First-principles data

formula & space group & case & method & remark & result & experiment \\
\hline
WAlO$_4$ & Imm2 & - & DFT (PBEsol) & - & cell volume per atom 10 Å^3/atom & WAlO4 (C2/m): volume 9.78 Å³/atom (diffraction) \\
Rb$_4$HgP$_2$ & R-3m & - & B3LYP & - & theoretical minimum direct band gap 1.923 eV & - \\
RhPS & Pmn2$_1$ & - & DFT (r2SCAN) & - & bulk elastic modulus 168 GPa & - \\
cubic potassium manganese chloride & - & 2 GPa & DFT (PBEsol) & doubtful & electron effective mass 2.42 m0 & - \\